DFT results

When CdYRbN<sub>2</sub> (#16) ((100) in-plane biaxial strain of -2.4%) is calculated with PET-OMAD-S (machine-learned potential), the energy relative to the unstrained cell is 8.714 meV/atom and the mean in-plane stress, positive in tension is -2.522 GPa.
When TaSnSe4 (P2/m) (+3% uniaxial strain along [001]) is calculated with PBE+D3(BJ), the volume is 24.5 Å³/atom.
We ran DFT-r2SCAN on TiNbO<sub>4</sub> (#65) and found that its volume is 11.1 Å³/atom.
When tetragonal rutile VO<sub>2</sub> is calculated with RPBE, the density of states within about 0.2 eV of the Fermi level is 0.534 states/eV per atom, the spin polarisation near the Fermi level is 99.47 % and the largest spin moment on one atom is 1.080 μB.
We ran PET-MAD-S 1.6 (machine-learned potential) on Ta<sub>3</sub>Nb<sub>2</sub> (#139) and found that its bulk modulus is 122 GPa.
When VTiW<sub>2</sub>O<sub>8</sub> (#47) ((001) in-plane biaxial strain of -3%) is calculated with DFT-PBE (remark: doubtful), the lattice constant a is 2.740 Å, the lattice constant b is 6.495 Å, the lattice constant c is 6.971 Å, the density is 7.957 g/cm³, the mean distance to the nearest neighbour is 1.941 Å and the shortest distance from Ti to its first shell of neighbours is 1.914 Å.
We ran DFT-PBEsol on SnSi<sub>5</sub> (#156) and found that its shear modulus (Hill average) is 46.14 GPa, its Young's modulus (Hill average) is 115.9 GPa, its elastic constant C11 is 141.6 GPa, its elastic constant C12 is 50.97 GPa, its elastic constant C13 is 40.14 GPa and its elastic constant C33 is 166.1 GPa.
When Ni<sub>3</sub>P (#221) is calculated with DFT-PBEsol, the volume is 10.3 Å³/atom. When Ni3P (I-4) is measured, the volume is 10.98 Å³/atom (diffraction).
We ran RPBE on Ga<sub>2</sub>In<sub>2</sub>SeTe<sub>3</sub> (#42) and found that its formation energy is -0.31 eV/atom.
We ran PET-OMat-S (machine-learned potential) on Nb<sub>5</sub>Se<sub>4</sub> (#87) and found that its volume is 19.2 Å³/atom.
We ran DFT-PBEsol on Fe13Mn3 (P4/mmm) (+1.5% biaxial strain in the (001) plane, other dimensions held) and found that its mean distance to the nearest neighbour is 2.428 Å, its shortest distance from Fe to its first shell of neighbours is 2.424 Å and its longest distance from Fe to its first shell of neighbours is 2.441 Å.
We ran DFT-PBEsol on Hf<sub>3</sub>Si<sub>3</sub>N<sub>8</sub> (#146) and found that its lattice constant a is 9.153 Å, its lattice constant c is 6.689 Å, its density is 7.512 g/cm³ and its mean distance to the nearest neighbour is 1.811 Å.
When Ga<sub>2</sub>CdO<sub>4</sub> (#9) is calculated with DFT-PBEsol, the calculated band gap is 0.99 eV. In the lab, Ga2CdO4 (Fd-3m) shows a band gap of 3.5 eV (powder, diffuse reflectance).
When alpha-GeTe (R3m) (-1.6% biaxial strain in the (0001) plane) is calculated with DFT-PBEsol (remark: without LO-TO splitting), the highest zone-center phonon is 129 cm-1. Experimentally, unstrained GeTe (rhombohedral, R3m) has a highest zone-centre phonon of 122 cm⁻¹ (A1 mode, Raman).
When SnSi<sub>3</sub> (#156) ((0001) in-plane biaxial strain of -1.6%) is calculated with DFT-PBE, the volume is 23.3 Å³/atom.
When Ni<sub>2</sub>FeMn (#119) ((001) in-plane biaxial strain of +2.4%) is calculated with DFT-PBEsol (remark: not the ground state), the magnetic moment is 1.79 μB/atom.
When NbTaLa<sub>2</sub>O<sub>8</sub> (#3) (ε_[001] = +0.5%, uniaxial) is calculated with MACE-MPA-0+D3(BJ) (machine-learned potential), the energy relative to the unstrained cell is 0.157 meV/atom and the uniaxial stress, positive in tension is 0.757 GPa.
We ran EAM (force field) on Cu<sub>5</sub>Ni (#12) ((001) in-plane biaxial strain of -2%) and found that its volume is 11.4 Å³/atom.
We ran DFT-PBEsol on PdTe2 (Pa-3) (at 4 GPa) and found that its lattice constant a is 6.512 Å, its density is 8.698 g/cm³, its mean distance to the nearest neighbour is 2.689 Å, its shortest distance from Te to its first shell of neighbours is 2.689 Å, its longest distance from Te to its first shell of neighbours is 2.955 Å and its change in volume is -3.831 %. Experimentally, PdTe2 (CdI2 type, P-3m1) at ambient pressure has a density of 8.29 g/cm³ (polycrystal).
When RuHfSr<sub>2</sub>O<sub>6</sub> (#123) is calculated with DFT-r2SCAN, the formation energy is -2.81 eV/atom.
We ran B3LYP on AlInSb<sub>2</sub> (#115) and found that its calculated band gap is 1.64 eV.
When Ti<sub>2</sub>ZrBa<sub>3</sub>O<sub>9</sub> (#25) ((001) in-plane biaxial strain of +1.2%) is calculated with rigid-ion Morse (force field) (remark: doubtful), the energy relative to the unstrained cell is 3.643 meV/atom and the mean in-plane stress, positive in tension is 3.507 GPa.
We ran LAK on Sn<sub>4</sub>SSe<sub>2</sub>Te (#25) ((001) in-plane biaxial strain of +2%) and found that its calculated band gap is 0.00 eV.
We ran rev-vdW-DF2 on MoSnSe<sub>4</sub> (#10) and found that its formation energy is -0.33 eV/atom.